crystal & symmetry & measured & method & volume per atom [Å³/atom] \\
\hline
Pt2Al & Pnma & - & DFT-r2SCAN & 15 \\
BaSrHfO4 & I4mm & - & DFT-r2SCAN & 16 \\
sodium nickel uranium sulfide NaNiUS$_3$ & #63 & - & DFT-r2SCAN & 21 \\
AgFLaSb & #129 & - & DFT-r2SCAN & 21 \\
FeCH$_3$PO$_3$·H$_2$O & #4 & - & r2SCAN+rVV10 & 10 \\
silver arsenide AgAs$_{15}$ & #2 & - & r2SCAN+rVV10 & 24 \\
Sc$_2$AgZn intermetallic & #63 & - & DFT-r2SCAN & 19 \\
cesium cobalt rhodium chloride CsCoRhCl$_6$ & #5 & - & r2SCAN+U+rVV10 & 29 \\
MoMn$_3$Pd$_{12}$ intermetallic & #123 & - & DFT-r2SCAN & 15 \\
hexagonal yttrium orthophosphate & - & YPO4 (I41/amd): volume = 11.90 Å³/atom (diffraction) & DFT-r2SCAN & 14 \\
potassium lutetium selenide KLuSe$_2$ & #166 & - & r2SCAN+rVV10 & 27 \\
scandium zirconium fluoride ScZrF$_6$ & #225 & - & DFT-r2SCAN & 18 \\